{"formula": "Cd3Hg2MgS6", "sg": "#156", "xc": "HSE06", "calculated E_g [eV]": 1.4}
{"formula": "HfReS2Te2", "sg": "#156", "xc": "HISS+SOC", "calculated E_g [eV]": 0.0}
{"formula": "Lu2O2S", "sg": "#164", "case": "constrained to the Sc2O2S lattice", "observed": "Lu2O2S (P-3m1): optical gap = 4.48 eV (at an unstated temperature, by diffuse reflectance, on a powder)", "xc": "TM", "calculated E_g [eV]": 3.1}
{"formula": "AlGaTaZn", "sg": "#119", "xc": "PBEsol", "calculated E_g [eV]": 0.0}